Computed values

Within PET-MAD-S 1.6 (machine-learned potential), Cu$_{3}$AgTi$_{4}$ [Amm2, #38] is found to have a bulk elastic modulus of 124 GPa.

In experiments on CaB6 (Pm-3m), the bulk modulus is 170 GPa (powder, synchrotron XRD in a diamond anvil cell at room temperature). CaB6 [Pm-3m] was studied in PBEsol, where its bulk elastic modulus equals 153 GPa.

Within PET-OMat-S (machine-learned potential), Ni$_{9}$CoFeMn [Amm2, #38] is found to have a bulk elastic modulus of 177 GPa.

In2AlBi3 [P3m1] was studied in MACE-MPA-0 (machine-learned potential), where its bulk elastic modulus equals 34 GPa.

Within SevenNet-l3i5 (machine-learned potential), Bi3AlO6 [R3] is found to have a bulk elastic modulus of 93 GPa.

Cs2CuScCl6 [P-3m1] was studied in PET-OMAD-S (machine-learned potential), where its bulk elastic modulus equals 17 GPa.

Experimentally, SnO2 (Pbcn) has a bulk modulus of 208 GPa (powder, X-ray diffraction in a diamond anvil cell). α-PbO2-type SnO2 [Pbcn] was studied in PBE, where its bulk elastic modulus equals 152 GPa.

When NbC (NaCl type, Fm-3m) is measured, the bulk modulus is 311 GPa. Within PBE, NbC [F$\bar{4}$3m, #216] is found to have a bulk elastic modulus of 206 GPa.

NbTiGe$_{4}$ [Amm2, #38] was studied in PET-OMAD-S (machine-learned potential), where its bulk elastic modulus equals 123 GPa.

Within PET-MAD-S 1.6 (machine-learned potential), TiTaAl4 [Amm2] is found to have a bulk elastic modulus of 115 GPa.

Within rev-vdW-DF2, Zn$_{2}$PdLi [Fm$\bar{3}$m, #225] (at 5 gigapascals) is found to have a bulk elastic modulus of 117 GPa.

InKBr$_{2}$ [P$\bar{3}$m1, #164] was studied in PET-MAD-S 1.6 (machine-learned potential), where its bulk elastic modulus equals 17 GPa.

Within GFN1-xTB (tight binding), MoPtS$_{4}$ [P$\bar{3}$m1, #164] (remark: doubtful: it relaxed to a cell whose proportions differ from the given one's by over 8%) is found to have a bulk elastic modulus of 50 GPa.

Sc4YN5 [C2/m] was studied in PBE, where its bulk elastic modulus equals 186 GPa.

Within MACE-MPA-0 (machine-learned potential), Sr$_{5}$OSe$_{4}$ [I4/mmm, #139] is found to have a bulk elastic modulus of 47 GPa.

Co$_{3}$Ru [C2/m, #12] was studied in PET-OMat-S (machine-learned potential), where its bulk elastic modulus equals 144 GPa.

Measurements on ScAlO3 (GdFeO3-type perovskite, Pnma) find a bulk modulus of 218 GPa (isothermal, from high-pressure compression). Within PBEsol, ScAlO$_{3}$ [Pm$\bar{3}$m, #221] is found to have a bulk elastic modulus of 214 GPa.

MgCd$_{2}$Se$_{3}$ [P3m1, #156] was studied in LDA, where its bulk elastic modulus equals 59 GPa.

In the lab, Pt (Fm-3m) shows a bulk modulus of 277 GPa (298 K). fcc Pt was studied in r2SCAN, where its bulk elastic modulus equals 273 GPa.

Experiment gives SrSi2 (SrSi2 type, P4332) a bulk modulus of 50.3 GPa. Within PBE, SrSi$_{2}$ [P$\bar{3}$m1, #164] is found to have a bulk elastic modulus of 55 GPa.

Al$_{3}$Cu$_{3}$AgPt$_{5}$ [P2/m, #10] was studied in MACE-MPA-0 (machine-learned potential), where its bulk elastic modulus equals 182 GPa.

Sn$_{2}$Cu$_{2}$AuPd [Cmmm, #65] was studied in PET-OMAD-S (machine-learned potential), where its bulk elastic modulus equals 112 GPa.

Within LDA, BiK$_{6}$As [P4/mmm, #123] is found to have a bulk elastic modulus of 18 GPa.

Within EAM (force field), TaW5 [Cmmm] is found to have a bulk elastic modulus of 287 GPa.

When SiO2 (P42/mnm) is measured, the bulk modulus is 298 GPa (rutile, 300 K). Within PBEsol, stishovite (SiO$_{2}$) [P4$_{2}$/mnm, #136] is found to have a bulk elastic modulus of 294 GPa.

In the lab, unstrained BaCl2 (Pnma) shows a bulk modulus of 47.2 GPa. BaCl$_{2}$ [Fm$\bar{3}$m, #225] (fixed SrCl$_{2}$ cell) was studied in PBE, where its bulk elastic modulus equals 54 GPa.

Bi3V3N8 [Pm] was studied in PBE, where its bulk elastic modulus equals 44 GPa.

Sb$_{2}$Se$_{2}$Te [R$\bar{3}$m, #166] was studied in rVV10, where its bulk elastic modulus equals 38 GPa.

Experiment gives unstrained ZrN (cubic rocksalt, Fm-3m) a bulk modulus of 249 GPa. Within PBE, ZrN [Fm$\bar{3}$m, #225] (fixed TiN cell) is found to have a bulk elastic modulus of 619 GPa.

Sn$_{3}$Ag$_{12}$Sb [Pmm2, #25] was studied in PET-OMat-S (machine-learned potential), where its bulk elastic modulus equals 74 GPa.

BaGeO$_{3}$ [P6$_{3}$mc, #186] was studied in rigid-ion Morse (force field) (remark: doubtful), where its bulk elastic modulus equals 77 GPa.

Al$_{5}$PtNi [R3m, #160] was studied in EAM (force field) (remark: doubtful: it relaxed to a cell whose proportions differ from the given one's by over 8%), where its bulk elastic modulus equals 91 GPa.